First-principles data

Calculations on MnCu5 (space group Amm2, no. 38) with PBEsol (remark: not the ground state) yield a ΔE_f of 0.11 eV per atom.
Calculations on inverse perovskite Sr3GeO (space group Pnma, no. 62) (uniaxial strain ∥ [010]: -1.2%) with r2SCAN yield an a-axis length of 7.178 Å, a length of lattice vector b of 10.00 Å, a c of 7.164 Å, a density ρ of 4.538 g cm⁻³, a ⟨d_NN⟩ of 2.681 Å and a shortest Sr–neighbor distance in the first coordination shell of 2.540 Å. In experiments on Sr3GeO (Pnma), a = 7.15, b = 10.1, c = 7.13 Å (X-ray diffraction, on the paper's own axes).
With EV93, we obtain for In3Al2P2As3 (space group Imm2, no. 44) an average electron effective mass of 0.10 m₀.
With SevenNet-l3i5 (machine-learned potential), we obtain for YZrSbO6 (space group P312, no. 149) a bulk modulus of 136 GPa.
Calculations on CuBS2 (space group I-42d, no. 122) with PBEsol yield a V/N of 13.7 Å3/atom.
With r2SCAN, we obtain for Mg3Pd4Ga2 (space group P-3m1) a density of states within about 0.2 eV of the Fermi energy of 0.341 states/eV per atom.
Calculations on BaAuSn (space group Pmmm, no. 47) with PBEsol yield a ΔE_f of -0.67 eV per atom.
Calculations on Ta2Pt (space group I4/mmm, no. 139) with HSE06 yield a density of states within about 0.2 eV of the Fermi energy of 0.745 states/eV per atom and an average band velocity magnitude at E_F of 5.223 10⁵ m/s.
With rev-vdW-DF2, we obtain for W2Re2Se5Te3 (space group P3m1, no. 156) a ΔE_f of -0.15 eV per atom.
Calculations on Nb2S2SeTe (space group Pm, no. 6) with rVV10 yield a V/N of 22.9 Å3/atom.
Calculations on RuCo4NiTi2 (space group R-3m, no. 166) with r2SCAN (remark: doubtful) yield a density of states within about 0.2 eV of the Fermi energy of 0.717 states/eV per atom, a spin polarisation in the vicinity of the Fermi level of -13.64 % and a largest on-site spin moment of 1.807 Bohr magnetons.
Calculations on Hf3SSeTe4 (space group P3m1, no. 156) (+1.6% isotropic strain within the (0001) plane) with r2SCAN+D3(BJ) yield a strain perpendicular to the (0001) plane of -0.811 %.
Calculations on Ga2TeSe (space group P6_3mc, no. 186) ((0001)-plane biaxial strain: +1.6%, cell clamped out of plane) with HSE06@PBE yield a calculated band-gap energy of 0.79 eV. Experiment gives GaTe0.5Se0.5 (alloy, monoclinic, C2/m) a band gap of 1.8 eV (nanostructure, photoluminescence).
Calculations on Cr6NiPt (space group Pm-3) with PET-OMat-S (machine-learned potential) yield a bulk modulus of 200 GPa.
Calculations on Pt7Ni5 (space group Pmm2, no. 25) (+1% isotropic strain within the (010) plane) with HSE06 yield a density of states within about 0.4 eV of the Fermi energy of 0.358 states/eV per atom, a spin polarisation in the vicinity of the Fermi level of -11.38 % and a largest on-site spin moment of 1.335 Bohr magnetons.
Calculations on NiAs-type ScTe (sheared by +2.25% between the [1-100] and [11-20] axes) with LDA (remark: doubtful) yield an average band velocity magnitude at E_F of 2.766 10⁵ m/s.
Calculations on TaNbO5 (space group Cm, no. 8) (sheared by +3% between the [001] and [010] axes) with MACE-MPA-0 (machine-learned potential) yield an E_strained − E_unstrained of 1.385 meV/atom and a shear stress of 0.775 GPa.
Calculations on Zr4WC4 (space group I4/m) with PBEsol yield a ΔE_f of -0.73 eV per atom.
With HSE06, we obtain for delafossite GaCuO2 (remark: doubtful: it includes the strain energy of another functional's geometry) a ΔE_f of -1.43 eV per atom.
Calculations on LaMnGe (space group Pmmn) (spins up-down-up-down) with HSE06 (remark: doubtful: it includes the strain energy of another functional's geometry) yield a relative total energy (ferromagnetic start = 0) of -485.7 meV per Mn atom.
Calculations on Cs2ThBr6 (space group Fm-3m, no. 225) with HSE06 yield a calculated band-gap energy of 5.48 eV.
Calculations on Hf2FeCu (space group P4/mmm, no. 123) with r2SCAN yield an a-axis length of 3.120 Å, a c of 6.563 Å, a density ρ of 12.38 g cm⁻³ and a ⟨d_NN⟩ of 2.731 Å.
With MACE-MPA-0 (machine-learned potential), we obtain for Ba4PtSeI2 (space group P2/m, no. 10) a Voigt–Reuss–Hill shear modulus of 10.90 GPa, a Hill-averaged Young's modulus of 27.37 GPa, a ν (Hill average) of 0.255, a longitudinal wave velocity of the polycrystalline aggregate of 2.461 km s⁻¹, a transverse elastic wave velocity in the polycrystal of 1.410 km s⁻¹ and a θ_D from the mean sound velocity of 135.5 K.
Calculations on Nb7Ni (space group R-3m, no. 166) with optPBE-vdW yield a density of states within about 0.4 eV of the Fermi energy of 1.007 states/eV per atom.
With r2SCAN-L, we obtain for Sb4SeTe5 (space group Imm2, no. 44) (under 1.5 GPa pressure) a density of states within about 0.2 eV of the Fermi energy of 0.625 states/eV per atom.
Calculations on La2PdNiBi2 (space group P-6m2, no. 187) with r2SCAN yield a V/N of 25.9 Å3/atom.
With PET-OMAD-S (machine-learned potential), we obtain for theta-Al2O3 (sheared by +3.38% between the [100] and [010] axes) an E_strained − E_unstrained of 4.086 meV/atom and a shear stress of 4.176 GPa.
With PET-OMat-S (machine-learned potential), we obtain for SrCo4P3 (space group P4/mmm, no. 123) (remark: without LO-TO splitting) a top zone-centre optical mode of 402 cm-1.
With SevenNet-0 (machine-learned potential), we obtain for HfO2 (space group Pbcn, no. 60) (uniaxial strain ∥ [001]: +0.75%) an E_strained − E_unstrained of 0.454 meV/atom and a uniaxial stress σ (positive in tension) of 1.566 GPa.
With M06-SX, we obtain for PtS (space group Fm-3m, no. 225) (remark: doubtful: it includes the strain energy of another functional's geometry) an energy relative to the P42/mmc phase of 669.6 meV/atom.
Calculations on IrSi (space group Pm-3m, no. 221) with r2SCAN yield a calculated band-gap energy of 0.00 eV.
Calculations on Cr4AgHgSe8 (space group F-43m) (spins tetrahedral) with PBEsol yield a calculated band-gap energy of 0.00 eV.